Computed values

According to HSE06 hybrid DFT, Al<sub>4</sub>Co<sub>4</sub>TiTa (Cmmm) has a total magnetic moment per atom of 0.67 μ_B/atom.
At the PBEsol+SOC level, Er2BiTe (R-3m) shows a total magnetic moment per atom of 1.16 μ_B/atom.
According to HSEsol, Au<sub>5</sub>Ti (Cmmm) has a total magnetic moment per atom of 0.19 μ_B/atom.
At the r²SCAN+rVV10 level, AlCoGe (P4/nmm) shows a total magnetic moment per atom of 0.19 μ_B/atom.
At the AM05 level, Cu<sub>5</sub>Co (Cmmm) (using the PdCu<sub>5</sub> cell parameters) shows a total magnetic moment per atom of 0.22 μ_B/atom.
According to vdW-DF-cx, Mn3FeNi2 (P4/mmm) (+3% biaxial strain in the (110) plane, other dimensions held) (remark: doubtful: the cells may be in different spin or electronic states, so their differences needn't come from the stated change) has a total magnetic moment per atom of 2.41 μ_B/atom.
At the HISS level, MnAgO<sub>2</sub> (C2/m) (remark: not the ground state) shows a total magnetic moment per atom of 1.00 μ_B/atom.
At the HSE06 hybrid DFT level, MoLaO<sub>4</sub> (C2/c) shows a total magnetic moment per atom of 0.17 μ_B/atom.
According to HSE06 hybrid DFT, CaMn2Sb2 (P21/m) (on the lattice of CaMn2Bi2) (remark: doubtful: it relaxed to a cell whose proportions differ from the given one's by over 8%) has a total magnetic moment per atom of 1.99 μ_B/atom.
At the DFT (PBEsol) level, NdCd<sub>2</sub>Mg (Fm-3m) shows a total magnetic moment per atom of 0.88 μ_B/atom.
According to ωB97X, ilmenite-type NiMnO<sub>3</sub> ((0001) plane strained biaxially by -3%, remaining dimensions unchanged) has a total magnetic moment per atom of 0.20 μ_B/atom. As measured, unstrained NiMnO3 (R-3) has a saturation moment per atom of 0.152 μB (0 K).
According to TASK, FeNb<sub>5</sub> (P4/mmm) ((001) plane strained biaxially by +1.6%, remaining dimensions unchanged) has a total magnetic moment per atom of 0.09 μ_B/atom.
According to HSE06 hybrid DFT, ZnCu<sub>4</sub>Er (F-43m) has a total magnetic moment per atom of 0.51 μ_B/atom.
According to DFT (PBEsol), InGd<sub>5</sub> (P4/mmm) has a total magnetic moment per atom of 6.17 μ_B/atom.
According to rVV10, Mo3TeS8 (R-3m) has a total magnetic moment per atom of 0.19 μ_B/atom.
At the LDA (VWN) level, Pt<sub>2</sub>FeNb (P4/mmm) (using the NbZnPt<sub>2</sub> cell parameters) shows a total magnetic moment per atom of 0.26 μ_B/atom.
According to r²SCAN-L, FeAu3 (Pmmn) (on the lattice of TaAu3) has a total magnetic moment per atom of 0.81 μ_B/atom. When unstrained FeAu3 (alloy, Fm-3m) is measured, the saturation moment per atom is 0.725 μB.
At the PBEsol+SOC level, Ag<sub>8</sub>TiZrSc<sub>2</sub> (I4/mmm) shows a total magnetic moment per atom of 0.09 μ_B/atom.
According to HSE06+D3(BJ), TiVI6 (P-31m) (remark: not the ground state) has a total magnetic moment per atom of 0.37 μ_B/atom.
According to r2SCAN meta-GGA, CuRhAg<sub>2</sub> (P4mm) has a total magnetic moment per atom of 0.18 μ_B/atom.
According to HSE06 hybrid DFT, MoCuAl2 (P4/mmm) has a total magnetic moment per atom of 0.18 μ_B/atom.
At the SOGGA level, AuPtRuV (Pmmm) (+3% biaxial strain parallel to (100)) shows a total magnetic moment per atom of 0.10 μ_B/atom.
According to DFT (PBEsol), Fe<sub>5</sub>V (Cmmm) has a total magnetic moment per atom of 0.46 μ_B/atom.
At the r2SCAN meta-GGA level, GaCo<sub>2</sub>Ti (I4/mmm) shows a total magnetic moment per atom of 0.25 μ_B/atom. Experimentally, GaCo2Ti (L2_1, Fm-3m) has a saturation moment per atom of 0.188 μB.
At the DFT (PBEsol) level, VCsS<sub>2</sub> (C2/c) (-1% [010] uniaxial strain) shows a total magnetic moment per atom of 0.09 μ_B/atom.
At the TM level, FeAg<sub>2</sub>SiS<sub>4</sub> (Fmm2) shows a total magnetic moment per atom of 0.00 μ_B/atom.
According to r²SCAN+rVV10, copper metasilicate (Pmma) (+1% biaxial strain parallel to (001)) (remark: not the ground state) has a total magnetic moment per atom of 0.20 μ_B/atom.
According to DFT (PBEsol), Sr2Li2CoO2S2 (I4/mmm) (+1.5% uniaxial strain along [001]) has a total magnetic moment per atom of 0.21 μ_B/atom.
According to PBEsol+U, GaGd<sub>3</sub>O (Pm-3m) (-3.6% [001] uniaxial strain) (remark: not the ground state) has a total magnetic moment per atom of 4.37 μ_B/atom.
At the r2SCAN meta-GGA level, CoCd3O4 (Pmmm) shows a total magnetic moment per atom of 0.00 μ_B/atom.
At the vdW-DF-cx level, SnCo<sub>2</sub>Zr (I4/mmm) shows a total magnetic moment per atom of 0.51 μ_B/atom. Experiment gives SnCo2Zr (Fm-3m) a saturation moment per atom of 0.45 μB (polycrystal, SQUID magnetometry).
At the r2SCAN meta-GGA level, NiEuGe<sub>3</sub> (I4mm) shows a total magnetic moment per atom of 1.36 μ_B/atom. In experiments on it, the saturation moment per atom is 1.4 μB (BaNiSn3-type tetragonal, single crystal, in a saturating field, 1.8 K, single-crystal magnetisation).